First-principles data

Task: estimate the PBEsol result for FePt5 in Cmmm (spins alternating (010) planes).
Answer: average volume per atom 14.5 Å³ per atom

Task: estimate the r²SCAN result for Ge2HgS2Te in P-3m1 (at 4.5 GPa).
Answer: average volume per atom 21.0 Å³ per atom

Task: estimate the WC result for KAlSe₂ in I4̄2d, tetragonal (at 2 GPa).
Answer: average volume per atom 26.1 Å³ per atom

Task: estimate the PBEsol result for elemental silicon in Ia3̄, cubic (+3% uniaxial strain along [110]).
Answer: average volume per atom 18.4 Å³ per atom
Experiment gives unstrained Si (Ia-3) a volume of 18.26 Å³/atom (diffraction).